CaLuSi2 in Amm2, #38
functional: PET-OMat-S (machine-learned potential)
Hill-averaged shear modulus GH: 49.53 GPa
Hill-averaged Young's modulus: 121.1 GPa
Poisson's ratio νH in the Hill approximation: 0.222
polycrystalline longitudinal elastic wave velocity vl: 5.165 km/s
polycrystalline shear wave velocity: 3.086 km/s
elastic Debye temperature θD: 364.8 K

AuBi4CuIn2 in P3m1, #156, under biaxial strain of +1% in the (0001) plane
functional: DFT-r2SCAN
cell length a: 4.573 Å
c lattice constant: 12.24 Å
ρ_calc: 9.935 g/cm^3
⟨dNN⟩: 2.923 Å
shortest In nearest-neighbour distance: 2.879 Å
maximum distance from In to its first-shell neighbors: 3.453 Å

Hf6PtSn in R-3
functional: PET-MAD-S 1.6 (machine-learned potential)
volume per atom: 20.4 Å3/atom

Cd4Hf3O12Sn in P-1, #2
functional: PET-OMat-S (machine-learned potential)
volume per atom: 12.7 Å3/atom

ordered Rb1.5Li0.5AgBi in Pm, #6
functional: DFT-PBEsol
ρ_calc: 5.296 g/cm^3
⟨dNN⟩: 3.111 Å
cell length a: 6.803 Å
b-axis length: 5.968 Å
c lattice constant: 7.018 Å
lattice angle β of the conventional cell: 99.21 deg

Ag4Au2Mn2Pd3 in C2/m, #12, ferromagnetic (001) planes stacked antiferromagnetically
functional: SCAN+rVV10
mean density of states in a window of roughly ±0.4 eV centred on EF: 0.354 states/eV per atom
highest spin moment of any atom: 4.247 Bohr magnetons

BeCd5Te6 in P3m1, #156, constrained to the BeZn5Te6 lattice
functional: DFT-HSE06
calculated bandgap energy: 2.16 eV

thortveitite (scandium disilicate) in C2/m, #12, pressure: 10 GPa
functional: GW (G0W0@HSE06)
strong-absorption edge at α = 10 × 10⁴ cm⁻¹: 8.957 eV
reflectance R at λ = 589 nm: 6.505 %
refractive index at a wavelength of 589 nm: 1.685
optical extinction coefficient at a wavelength of 589 nm: 0.000
refractive index at a wavelength of 193 nm: 1.827
optical extinction coefficient at a wavelength of 193 nm: 0.000
expt.: Sc2Si2O7 (C2/m) at ambient pressure: refractive index 1.803 (at 589 nm, greatest principal value)

CoPtCu5 in Cm
functional: DFT-PBEsol
net magnetization: 0.24 Bohr magnetons per atom

rutile niobium dioxide in P42/mnm, #136
functional: DFT-HSE06
volume per atom: 11.6 Å3/atom
expt.: NbO2 (I41/a): volume 11.68 Å³/atom (diffraction)

C30H18 in C2/c, #15, pressure: 2 GPa
functional: non-SCC DFTB+LJ (tight binding)
electron band mass: 4.04 m_0

lithium oxide (Li2O) in P42/mnm, #136
functional: DFT-PBEsol
E_f: -1.82 eV per atom
expt.: Li2O (cubic, Fm-3m): formation enthalpy -597.9 kJ/mol (298.15 K)

C6H3F3 in C2/c, at 1.5 GPa
functional: r²SCAN+D3(BJ)
cell length a: 7.773 Å
b-axis length: 10.62 Å
c lattice constant: 6.570 Å
ρ_calc: 1.891 g/cm^3
⟨dNN⟩: 1.208 Å
shortest H nearest-neighbour distance: 1.077 Å
expt.: C6H3F3 (C2/c): a = 7.424, b = 11.59, c = 7.047 Å (single crystal, 233 K, single-crystal X-ray diffraction, on the paper's own axes)

Au5CoFe3Ni in Pm, #6
functional: PET-OMat-S (machine-learned potential)
remark: without LO-TO splitting
top zone-centre optical mode: 206 cm^-1

LuMg6Y in P4/mmm, #123, constrained to the LuYIn6 lattice
functional: LAK
calculated bandgap energy: 0.00 eV

GaMg3Y4 in P4/mmm, #123, under biaxial strain of +4.5% in the (001) plane
functional: AM05
mean density of states in a window of roughly ±0.2 eV centred on EF: 1.092 states/eV per atom